DFT results

compound; space group; case; lab value; functional; result
TaNi2Si2; Fmmm; -; -; HSE06; D(E) averaged from about 0.4 eV below to about 0.4 eV above EF 0.288 states/eV per atom
ZrTiZn4; F-43m; Li substituting for Zn, 1 in 16; -; SOGGA11; "D(E) averaged from about 0.4 eV below to about 0.4 eV above EF 0.763 states/eV per atom; electron spin polarization in an energy window around EF -7.35 %; largest atomic spin magnetic moment 1.010 Bohr magnetons"
tetragonal cerium disulfide; P4/nmm; -; CeS2 (Pnma): volume 22.42 Å³/atom (diffraction); SevenNet-0 (machine-learned potential); atomic volume 21.0 Å3/atom
(11-20) trigonal RbCdIrCl₆ surface; P312; 6.5 Å film; -; PBEsol; surface energy per unit area 0.35 J/m²